{"compound": "Ag2InGaTe4", "space_group": "Ama2", "method": "PBE+D3(BJ)", "average DOS within approximately ±0.4 eV of the Fermi level [states/eV per atom]": 0.194}
{"compound": "Mg3ZnO4", "space_group": "Cmmm", "system": "-2.4% uniaxial strain along [010]", "method": "HSE06@PBE", "calculated bandgap [eV]": 5.03}
{"compound": "Na4CuPdF8", "space_group": "P-1", "system": "-1.2% biaxial strain in the (001) plane", "method": "hybrid DFT (HSE06)", "magnetization M [μB/atom]": 0.07}
{"compound": "MoSeS", "space_group": "P-6m2, no. 187", "experimental value": "MoSeS (P3m1): band gap = 1.96 eV (film, 1 layer, 13 K, scanning tunnelling spectroscopy)", "method": "HSE06@PBE", "calculated bandgap [eV]": 0.87}
{"compound": "L10 AlTi", "method": "EAM (force field)", "atomic volume [Å3/atom]": 17.4}
{"compound": "TiSiO4", "space_group": "Pmn21", "method": "DFT (r2SCAN)", "calculated direct gap Eg,dir [eV]": 2.032}
{"compound": "CrVO4-type VFeO4", "system": "shear strain of +2.25% between the [010] and [001] directions", "method": "DFT (PBEsol)", "average nearest-neighbour interatomic distance [Å]": 1.750, "distance from vanadium to the closest atom in its first coordination shell [Å]": 1.676, "distance from vanadium to the furthest atom in its first coordination sphere [Å]": 1.771}
{"compound": "GaIn2", "space_group": "P-62m, no. 189", "method": "DFT (PBEsol)", "atomic volume [Å3/atom]": 22.9}
{"compound": "Al3NiPtIr", "space_group": "P4mm, no. 99", "method": "DFT (r2SCAN)", "atomic volume [Å3/atom]": 13.2}
{"compound": "Hf2CN", "space_group": "P4/mmm, no. 123", "system": "+3% isotropic strain within the (100) plane", "method": "DFT (PBE)", "length of lattice vector c [Å]": 4.727, "crystallographic density Dx [g/cc]": 12.57, "average nearest-neighbour interatomic distance [Å]": 2.314, "distance from carbon to the closest atom in its first coordination shell [Å]": 2.314, "distance from carbon to the furthest atom in its first coordination sphere [Å]": 2.363, "relative change in the (100) interplanar spacing [%]": -1.440}
{"compound": "ordered LiTa0.5Nb0.5O3", "space_group": "P4/m, no. 83", "method": "MACE-MPA-0 (machine-learned potential)", "bulk modulus B0 [GPa]": 140}
{"compound": "WReS4", "system": "sheet", "method": "WC", "average DOS within approximately ±0.2 eV of the Fermi level [states/eV per atom]": 0.532}
{"compound": "Ge3C", "space_group": "C2/m, no. 12", "system": "-2% isotropic strain within the (010) plane", "method": "DFT (PBE)", "atomic volume [Å3/atom]": 16.9}
{"compound": "cubic TiSrO3", "system": "-1.5% [111] uniaxial strain", "experimental value": "unstrained TiSrO3 (Pm-3m): volume = 11.85 Å³/atom (diffraction)", "method": "MACE-MPA-0 (machine-learned potential)", "atomic volume [Å3/atom]": 12.2}
{"compound": "Ir2Co3AgAl6", "space_group": "P-3m1", "method": "PET-OMat-S (machine-learned potential)", "second-order elastic constant C44 [GPa]": 49.74, "Poisson's ratio (Hill)": 0.350, "longitudinal wave speed cL in a polycrystal [km s⁻¹]": 5.256, "transverse elastic wave velocity in the polycrystal [km s⁻¹]": 2.522, "elastic Debye temperature θD [K]": 357.4}
{"compound": "MgGeN2", "space_group": "R3m, no. 160", "system": "-0.75% isotropic strain within the (0001) plane", "method": "DFT (PBEsol)", "strain energy per atom [meV per atom]": 1.520, "mean in-plane stress σ∥ (positive = tensile) [GPa]": -2.571}
{"compound": "TiHfMgBaO6", "space_group": "F-43m, no. 216", "method": "DFT (PBE)", "calculated bandgap [eV]": 1.44}
{"compound": "ordered InAs0.5Sb0.5", "space_group": "P-4m2, no. 115", "system": "external pressure of 3 GPa", "experimental value": "InAs0.5Sb0.5 (alloy, zinc blende, F-43m): band gap = 0.11 eV (film, 5 K, magneto-infrared transmission)", "method": "hybrid DFT (HSE06)", "remark": "doubtful: the gap is so narrow that the bands may be crossed or inverted", "calculated bandgap [eV]": 0.13}
{"compound": "OsTeSe", "space_group": "Pmn21, no. 31", "method": "hybrid DFT (HSE06)", "calculated direct gap Eg,dir [eV]": 1.564}
{"compound": "α-NiS", "space_group": "P63/mmc", "system": "-1.2% biaxial strain in the (11-20) plane", "method": "PET-OMat-S (machine-learned potential)", "minimum optical phonon frequency ω_min at the Γ point (imaginary modes negative) [1/cm]": 90.22}
{"compound": "TiSiC2", "space_group": "P63mc, no. 186", "method": "DFT (PBEsol)", "average electron effective mass [m_0]": 0.37}
{"compound": "BiAs2SbSe3Te3", "system": "2D sheet", "method": "DFT (r2SCAN)", "remark": "doubtful", "EA [eV]": 4.63}
{"compound": "LuYSi2O7", "space_group": "C2, no. 5", "system": "+1.6% isotropic strain within the (001) plane", "method": "DFT (PBE)", "average electron effective mass [m_0]": 0.50}
{"compound": "ordered Hf0.4Zr0.6N", "space_group": "C2/m, no. 12", "system": "+1.2% isotropic strain within the (010) plane", "method": "PET-OMat-S (machine-learned potential)", "atomic volume [Å3/atom]": 12.1}
{"compound": "MoSTe", "space_group": "Cm, no. 8", "system": "+3% [001] uniaxial strain", "method": "PBE+D3(BJ)", "length of lattice vector a [Å]": 13.43, "lattice constant b [Å]": 3.308, "length of lattice vector c [Å]": 5.897, "crystallographic density Dx [g/cc]": 6.623, "average nearest-neighbour interatomic distance [Å]": 2.508, "distance from sulfur to the closest atom in its first coordination shell [Å]": 2.406}
{"compound": "ordered NbS0.5Se1.5", "space_group": "P3m1, no. 156", "method": "r2SCAN+rVV10", "average DOS within approximately ±0.2 eV of the Fermi level [states/eV per atom]": 0.873}
{"compound": "ordered Sn0.5Ge0.5Sb2Te4", "space_group": "P2/m, no. 10", "method": "PET-OMat-S (machine-learned potential)", "atomic volume [Å3/atom]": 30.8}
{"compound": "ordered Ga0.5Al0.5As", "space_group": "P3m1, no. 156", "method": "GLLB-SC", "calculated bandgap [eV]": 1.56}
{"compound": "Zr2Si3C3Sn2", "space_group": "P3m1, no. 156", "method": "DFT (PBE)", "average DOS within approximately ±0.2 eV of the Fermi level [states/eV per atom]": 0.527}
{"compound": "CoCuAl2", "space_group": "Cmme", "system": "-1.5% biaxial strain in the (001) plane", "method": "DFT (PBE)", "average DOS within approximately ±0.2 eV of the Fermi level [states/eV per atom]": 0.107, "strain energy per atom [meV per atom]": 6.901}
{"compound": "ordered ZnSe0.5Te0.5", "space_group": "P3m1, no. 156", "system": "+1% isotropic strain within the (0001) plane", "method": "Stillinger-Weber (force field)", "atomic volume [Å3/atom]": 25.9}
{"compound": "wurtzite Si0.5Ge0.5", "system": "+1.2% [11-20] uniaxial strain", "method": "PET-OMAD-S (machine-learned potential)", "strain energy per atom [meV per atom]": 1.071, "uniaxial tensile stress (negative in compression) [GPa]": 1.360}